Computed values

Ti4C3N in Pm-3m, (100) slab; r2SCAN (remark: on the Ti2CN side of (100), N next to Ti, H to C and Ti); kinetic barrier to dissociation of surface-bound NH3 with the r2SCAN meta-GGA: 1.03 eV; dissociative adsorption barrier of gas-phase NH3 (r2SCAN): 0.34 eV; r²SCAN transition state energy for dissociative chemisorption of NH3: 0.336 eV
Ba9Ca17PdO27 in P3m1; r²SCAN0; theoretical density: 4.80 g cm⁻³; ΔE vs. competing phases: 124 meV/atom
Tl2MgSnS4 in I-42m, (110) slab; r2SCAN; valence band maximum below the vacuum level: 5.1 eV
Hf5ZrN6 in P3m1; r2SCAN; average volume per atom: 12 Å3/atom
CdZn2Se3 in Cc; TASK; calculated difference between the minimum direct gap and the fundamental gap with the TASK functional: 0.00 eV
wolframite-type iron tungstate; HSE06; calculated smallest valence-to-conduction band separation at the same k-point: 2.36 eV; theoretical density: 7.52 g cm⁻³; ΔE vs. competing phases: -67 meV/atom; vs experiment: density 7.51 g/cm³ (ferberite)
ordered CdTe0.2Se0.8 in P3m1, start: r²SCAN; G₀W₀@r²SCAN; min. Eg^dir (G0W0, r2SCAN start): 1.04 eV; energy of the minimum direct gap above Eg in r²SCAN-based G₀W₀: 0.00 eV; vs experiment: CdTe0.2Se0.8 (alloy, P63mc): band gap 1.56 eV (film, optical absorption)
ordered CdTe0.75Se0.25 in Pmm2; HSE06+D3; total magnetic moment per atom: 0.0 μ_B/atom
Zn4Fe4CrRh3O16 in C2/m; HSE06; theoretical density: 6.09 g cm⁻³; ΔE vs. competing phases: 0 meV/atom
Rb3AuSn4 in Pmmn; r2SCAN; calculated bandgap: 0.8 eV
alpha-tin telluride, (10-11) slab; r2SCAN; surface formation energy: 0.3 J m⁻²
ThTa2O7 in C2/m; r2SCAN; electronic dielectric permittivity εel (r2SCAN meta-GGA): 4.98
MgMoN2 in P6_3/mmc; r2SCAN; average volume per atom: 10 Å3/atom; vs experiment: volume 9.68 Å³/atom (298 K, diffraction)
Y3CBi in Pm-3m; r2SCAN; E_form: -0.7 eV/atom
Hf2MoTl in P4/mmm, (102) slab, slab: large; r2SCAN; r²SCAN ΔE_ads(N): -3.05 eV
Gd7Pt2Te2 in Imm2; r²SCAN+rVV10; shear modulus μ: 27 GPa; Young's modulus E: 72 GPa